Calculated properties

ordered Mg0.125Cd0.5Zn0.375O (Pm), -1.2% uniaxial strain parallel to [001]
functional: DFT-PBEsol
V/N: 13.9 Å^3/atom

ordered W0.25Mo0.75 (P2/m)
functional: SevenNet-l3i5 (machine-learned potential)
V/N: 16.0 Å^3/atom

ordered HgS0.5Se0.5 (R3m)
functional: Stillinger-Weber (force field)
V/N: 26.6 Å^3/atom

WSeTe (P3m1), -1.2% (0001) biaxial strain
functional: PBE+rVV10L
V/N: 22.6 Å^3/atom

Cd5ZnSe6 (C2/m)
functional: DFT-PBE
V/N: 23.8 Å^3/atom

In2GaP3 (Cc)
functional: DFT-PBE
V/N: 24.4 Å^3/atom

LuIn3O6 (Cm)
functional: MACE-MPA-0 (machine-learned potential)
V/N: 13.8 Å^3/atom

ordered Mg0.5Cd0.5CoO2 (Pm)
functional: DFT-r2SCAN
remark: not the ground state
V/N: 12.8 Å^3/atom

ZrCl (R-3m)
functional: DFT (LDA)
V/N: 21.2 Å^3/atom
experiment: volume 22.37 Å³/atom (diffraction)

Ag2Cu2Al (Immm), -2.4% (100) biaxial strain
functional: DFT-PBE
V/N: 14.7 Å^3/atom

MgPbS2 (P-6m2)
functional: rev-vdW-DF2
V/N: 29.8 Å^3/atom

ordered InP0.25As0.75 (Pmm2), +2.4% (001) biaxial strain
functional: DFT-PBE
V/N: 29.4 Å^3/atom

ordered Sn0.75Ge0.25S (Cm)
functional: rev-vdW-DF2
V/N: 24.5 Å^3/atom

tetragonal SrSnO3, -1.5% (100) biaxial strain
functional: DFT-PBEsol
V/N: 13.0 Å^3/atom
experiment: unstrained SrSnO3 (Pnma): volume 13.07 Å³/atom (diffraction)

rhombohedral perovskite CsGeI3
functional: MACE-MPA-0 (machine-learned potential)
V/N: 46.1 Å^3/atom
experiment: volume 42.79 Å³/atom (293 K, diffraction)

ordered SnS0.25Se1.25Te0.5 (P3m1)
functional: PBE+D3
V/N: 27.8 Å^3/atom